DFT results

CsTlBrF2 (#44), -1% uniaxial strain along [001] / GGA-PBE / lattice parameter along the a axis: 7.975 Å / unit-cell edge length b: 9.774 Å / lattice parameter c: 7.519 Å / mass per unit volume: 5.159 g/cm³ / average distance from each atom to its closest neighbor: 2.559 Å / shortest F–neighbor distance in the first coordination shell: 2.222 Å
CrTiCN (#160), -2% biaxial strain in the (0001) plane / GGA-PBEsol (remark: not the ground state) / lattice parameter along the a axis: 2.900 Å / lattice parameter c: 14.34 Å / mass per unit volume: 6.003 g/cm³ / average distance from each atom to its closest neighbor: 2.026 Å / shortest N–neighbor distance in the first coordination shell: 2.070 Å / distance from N to its farthest first-shell neighbor: 2.087 Å
HfZrSe4 (P-3m1) / PBE+D3(BJ) / lattice parameter along the a axis: 3.727 Å / lattice parameter c: 12.10 Å / mass per unit volume: 6.680 g/cm³ / average distance from each atom to its closest neighbor: 2.676 Å / shortest Se–neighbor distance in the first coordination shell: 2.672 Å / distance from Se to its farthest first-shell neighbor: 2.681 Å
LiMnCu2F7 (P-1) / PBE+U / lattice parameter along the a axis: 7.018 Å / unit-cell edge length b: 7.051 Å / lattice parameter c: 7.169 Å
Tl2OsCl3Br3 (Fmm2), +1.2% biaxial strain in the (001) plane / GGA-PBEsol / lattice parameter along the a axis: 9.721 Å / unit-cell edge length b: 10.18 Å / lattice parameter c: 9.800 Å / mass per unit volume: 6.474 g/cm³ / average distance from each atom to its closest neighbor: 2.615 Å / shortest Os–neighbor distance in the first coordination shell: 2.310 Å
ordered CdS0.8Te0.2 (#160) / GGA-PBEsol / lattice parameter along the a axis: 4.212 Å / lattice parameter c: 51.84 Å / mass per unit volume: 5.116 g/cm³ / average distance from each atom to its closest neighbor: 2.550 Å
Sm2Ni3Si5 (#72) / GGA-PBE / lattice parameter along the a axis: 9.623 Å / unit-cell edge length b: 11.29 Å / lattice parameter c: 5.704 Å
Sn3SeTe2 (#164), -1.5% biaxial strain in the (0001) plane / GGA-PBEsol / lattice parameter along the a axis: 4.308 Å / lattice parameter c: 10.82 Å / mass per unit volume: 6.590 g/cm³ / average distance from each atom to its closest neighbor: 3.051 Å / shortest Te–neighbor distance in the first coordination shell: 3.118 Å / distance from Te to its farthest first-shell neighbor: 3.121 Å
ordered In0.25Ga0.5Sc0.25N (#156), +0.5% uniaxial strain along [0001] / GGA-PBEsol / lattice parameter along the a axis: 3.339 Å / lattice parameter c: 10.87 Å / mass per unit volume: 5.622 g/cm³ / average distance from each atom to its closest neighbor: 2.001 Å / shortest Ga–neighbor distance in the first coordination shell: 1.939 Å / distance from Ga to its farthest first-shell neighbor: 2.018 Å
Mo3ReS5Se3 (#156), -0.8% biaxial strain in the (0001) plane / PBE+D3(BJ) / lattice parameter along the a axis: 3.186 Å / lattice parameter c: 24.45 Å / mass per unit volume: 6.733 g/cm³ / average distance from each atom to its closest neighbor: 2.427 Å / shortest S–neighbor distance in the first coordination shell: 2.389 Å / distance from S to its farthest first-shell neighbor: 2.398 Å
SrReH9 (P63/mmc) / GGA-PBE / lattice parameter along the a axis: 5.048 Å / lattice parameter c: 9.231 Å / mass per unit volume: 4.612 g/cm³ / average distance from each atom to its closest neighbor: 1.781 Å
AgCuBr2 (#160), +1.5% uniaxial strain along [0001] / GGA-PBE / lattice parameter along the a axis: 4.150 Å / lattice parameter c: 21.75 Å / mass per unit volume: 5.085 g/cm³ / average distance from each atom to its closest neighbor: 2.534 Å / shortest Ag–neighbor distance in the first coordination shell: 2.687 Å / distance from Ag to its farthest first-shell neighbor: 2.731 Å
Zn4S2SeTe (R3m) / GGA-PBE / lattice parameter along the a axis: 4.037 Å / lattice parameter c: 39.59 Å / mass per unit volume: 4.746 g/cm³ / average distance from each atom to its closest neighbor: 2.423 Å
GdFeO3-type lanthanum titanium trioxide, +0.75% biaxial strain in the (001) plane / GGA-PBEsol / lattice parameter along the a axis: 5.622 Å / unit-cell edge length b: 7.893 Å / lattice parameter c: 5.466 Å / mass per unit volume: 6.429 g/cm³ / average distance from each atom to its closest neighbor: 2.094 Å / shortest O–neighbor distance in the first coordination shell: 2.002 Å [observed: LaTiO3 (Pnma): a = 5.616, b = 7.915, c = 5.634 Å (diffraction, on the paper's own axes)]
VMoGe4 (#180) / GGA-PBE / lattice parameter along the a axis: 5.149 Å / lattice parameter c: 13.00 Å
TaNbO5 (#6), +3% uniaxial strain along [001] / GGA-PBE / lattice parameter along the a axis: 3.849 Å / unit-cell edge length b: 3.871 Å / lattice parameter c: 7.049 Å / mass per unit volume: 5.931 g/cm³ / average distance from each atom to its closest neighbor: 1.927 Å / shortest O–neighbor distance in the first coordination shell: 1.883 Å
FeNiCl4 (#12) / rev-vdW-DF2 / lattice parameter along the a axis: 11.63 Å / unit-cell edge length b: 3.469 Å / lattice parameter c: 6.057 Å / mass per unit volume: 3.539 g/cm³ / average distance from each atom to its closest neighbor: 2.407 Å / conventional unit-cell parameter β: 100.2 degrees
KCoMnO4 (Pmmn) / PBE+U / lattice parameter along the a axis: 5.779 Å / unit-cell edge length b: 12.70 Å / lattice parameter c: 4.956 Å
LiMg2Pt (#225), +2% biaxial strain in the (111) plane / GGA-PBE / lattice parameter along the a axis: 6.493 Å / mass per unit volume: 6.084 g/cm³ / average distance from each atom to its closest neighbor: 2.759 Å / shortest Li–neighbor distance in the first coordination shell: 2.761 Å / distance from Li to its farthest first-shell neighbor: 2.828 Å / strain perpendicular to the (111) plane: -0.803 %
MnFe2CoNi8 (#25) / GGA-PBE / lattice parameter along the a axis: 3.539 Å / unit-cell edge length b: 3.572 Å / lattice parameter c: 10.63 Å / mass per unit volume: 8.586 g/cm³ / average distance from each atom to its closest neighbor: 2.487 Å / shortest Co–neighbor distance in the first coordination shell: 2.452 Å
Li5Cl4Br (I4/mmm), at 8 GPa / GGA-PBEsol / lattice parameter along the a axis: 3.444 Å / lattice parameter c: 24.27 Å / mass per unit volume: 2.958 g/cm³ / average distance from each atom to its closest neighbor: 2.384 Å / shortest Li–neighbor distance in the first coordination shell: 2.357 Å / distance from Li to its farthest first-shell neighbor: 2.528 Å
FeCoPtNi (#47), -0.8% biaxial strain in the (010) plane / GGA-PBEsol / lattice parameter along the a axis: 3.555 Å / unit-cell edge length b: 3.642 Å / lattice parameter c: 3.655 Å / mass per unit volume: 12.93 g/cm³ / average distance from each atom to its closest neighbor: 2.545 Å / shortest Co–neighbor distance in the first coordination shell: 2.545 Å
SnGe7 (Amm2) / GGA-PBEsol / lattice parameter along the a axis: 4.099 Å / unit-cell edge length b: 8.196 Å / lattice parameter c: 11.61 Å / mass per unit volume: 5.341 g/cm³ / average distance from each atom to its closest neighbor: 2.484 Å / shortest Sn–neighbor distance in the first coordination shell: 2.575 Å
LaN3O6 (#160), -3.6% biaxial strain in the (0001) plane / GGA-PBEsol / lattice parameter along the a axis: 9.945 Å / lattice parameter c: 4.405 Å / mass per unit volume: 3.656 g/cm³ / average distance from each atom to its closest neighbor: 1.379 Å / shortest O–neighbor distance in the first coordination shell: 1.255 Å / distance from O to its farthest first-shell neighbor: 1.257 Å
SrMnZnSb2 (Pnma) / GGA-PBE / lattice parameter along the a axis: 10.65 Å / unit-cell edge length b: 4.403 Å / lattice parameter c: 11.46 Å
Ta2Nb3TiC6 (#6), -1.2% uniaxial strain along [010] / r²SCAN / lattice parameter along the a axis: 5.465 Å / unit-cell edge length b: 3.114 Å / lattice parameter c: 7.739 Å / mass per unit volume: 9.591 g/cm³ / average distance from each atom to its closest neighbor: 2.206 Å / shortest Ta–neighbor distance in the first coordination shell: 2.205 Å
Ge2Sb2Te5 (Cm) / GGA-PBE / lattice parameter along the a axis: 13.67 Å / unit-cell edge length b: 6.118 Å / lattice parameter c: 9.649 Å / mass per unit volume: 5.888 g/cm³ / average distance from each atom to its closest neighbor: 2.852 Å / conventional unit-cell parameter β: 134.1 degrees [observed: Ge2Sb2Te5 (phase not stated): density = 6.15 g/cm³ (approximate)]
La2YCr3O9 (#185) / PBE+U / lattice parameter along the a axis: 6.305 Å / lattice parameter c: 12.09 Å
Hf2ZrS6 (R-3) / PBE+D3(BJ) / lattice parameter along the a axis: 6.252 Å / lattice parameter c: 17.23 Å / mass per unit volume: 5.471 g/cm³ / average distance from each atom to its closest neighbor: 2.538 Å / shortest Zr–neighbor distance in the first coordination shell: 2.557 Å / distance from Zr to its farthest first-shell neighbor: 2.557 Å
ordered Sn0.5Si0.5O2 (#4) / GGA-PBEsol / lattice parameter along the a axis: 5.258 Å / unit-cell edge length b: 8.877 Å / lattice parameter c: 5.286 Å / mass per unit volume: 3.243 g/cm³ / average distance from each atom to its closest neighbor: 1.675 Å / conventional unit-cell parameter β: 119.0 degrees
ordered Mg0.5Cd0.5Cl2, ultrathin sheet, +4% uniaxial strain in its plane, at right angles to a shortest lattice vector / GGA-PBEsol / lattice parameter along the a axis: 3.663 Å / unit-cell edge length b: 6.701 Å / average distance from each atom to its closest neighbor: 2.543 Å / thickness t measured between outermost atomic centres: 2.796 Å / shortest Cl–neighbor distance in the first coordination shell: 2.512 Å / distance from Cl to its farthest first-shell neighbor: 2.682 Å
In2SeS, sheet / DFT-LDA / lattice parameter along the a axis: 3.881 Å / average distance from each atom to its closest neighbor: 2.558 Å / thickness t measured between outermost atomic centres: 5.207 Å